Calculated properties

## MgHfCu<sub>4</sub> (No. 216)
LDA results
density of states within about 0.2 eV of the Fermi level: 0.344 states/eV per atom

## RuAgZnSn (No. 216), using the RuRhZnSn cell parameters
HSEsol results
density of states within about 0.2 eV of the Fermi level: 0.409 states/eV per atom
mean Fermi velocity: 7.640 10⁵ m/s

## Sr<sub>3</sub>YAl<sub>8</sub> (No. 156)
PET-OMat-S (machine-learned potential) results
formation energy: -0.31 eV per atom

## LaNiCuSi (No. 186)
revTPSS results
remark: doubtful: it includes the strain energy of another functional's geometry
formation energy: -0.52 eV per atom

## ScSnTe (No. 129), +1% biaxial strain parallel to (001), zero out-of-plane strain
r2SCAN results
calculated band gap: 0.00 eV

## MoRh<sub>5</sub> (No. 189)
PBEsol results
bulk modulus: 302 GPa

## MgYAgCu (No. 216)
PET-OMat-S (machine-learned potential) results
longitudinal speed of sound in a polycrystal: 3.698 km/s
transverse speed of sound in a polycrystal: 1.417 km/s
elastic Debye temperature: 176.2 K

## ZnHfO<sub>3</sub> (No. 161)
RPA@r2SCAN results
formation energy: -2.90 eV per atom

## NbIrAgPt (Pmmm)
HSE06 results
density of states within about 0.2 eV of the Fermi level: 0.767 states/eV per atom
mean Fermi velocity: 3.735 10⁵ m/s

## SrThBr<sub>6</sub> (No. 148)
PBEsol results
volume: 36.6 Å³ per atom

## Ni3ZnSi2 (P6/mmm)
r2SCAN results
density of states within about 0.2 eV of the Fermi level: 0.424 states/eV per atom
Drude plasma energy (mean over directions): 5.329 eV
Drude plasma energy (in the basal plane): 3.259 eV
Drude plasma energy (along c): 7.997 eV
resistivity times mean free path, ρλ (mean over directions): 11.66 10⁻¹⁶ Ω m²
resistivity times mean free path, ρλ (in the basal plane): 21.00 10⁻¹⁶ Ω m²

## HfMnPt2 (I4/mmm)
PBEsol+DMFT results
largest lasting moment of a d shell in the paramagnet: 3.607 μB
largest instantaneous moment of a d shell: 3.743 μB

## LaMoNAs (No. 129)
r2SCAN+SOC results
calculated band gap: 0.00 eV

## WPt2Co (Cmmm)
HISS results
volume: 14.6 Å³ per atom

## α-ThSi2-type LaGe<sub>2</sub>, ε = +1.5% along [001], all other strain components zero
HSE06 results
remark: without LO-TO splitting
highest zone-center phonon frequency: 213 cm⁻¹

## YAlCO (No. 186)
PBEsol results
volume: 13.2 Å³ per atom

## LaMgNi<sub>2</sub>Ga<sub>2</sub> (No. 164)
HSE06 results
density of states within about 0.2 eV of the Fermi level: 0.453 states/eV per atom
shear modulus (Hill average): 37.80 GPa
Young's modulus (Hill average): 98.73 GPa
elastic constant C11: 162.8 GPa
elastic constant C12: 60.02 GPa
elastic constant C13: 46.05 GPa

## AgAlO<sub>2</sub> (No. 33)
PBEsol results
remark: without LO-TO splitting
highest zone-center phonon frequency: 844 cm⁻¹
lab value: AgAlO2 (3-layer polytype, R-3m): highest zone-centre phonon 711 cm⁻¹ (powder, Raman)

## BaAgZnAl<sub>2</sub> (No. 44)
AM05 results
volume: 22.5 Å³ per atom

## Ir<sub>4</sub>In<sub>4</sub>AlB (No. 12)
LDA results
remark: doubtful: it includes the strain energy of another functional's geometry
energy of mixing from Ir2In2B and Ir2In2Al in the Immm structure: -24.24 meV/atom

## GaAl2BAs4 (Pmm2), on the lattice of GaAl2BP4
HSE06 results
calculated smallest direct gap: 1.264 eV

## FeGe (No. 221)
HSE06 results
highest zone-centre vibration of the computed cell: 314.1 cm⁻¹

## VMoSi (Ima2)
HSE06 results
calculated band gap: 0.00 eV

## Sc3RuAl3Sn2 (P-62m)
OFR2 results
density of states within about 0.2 eV of the Fermi level: 0.288 states/eV per atom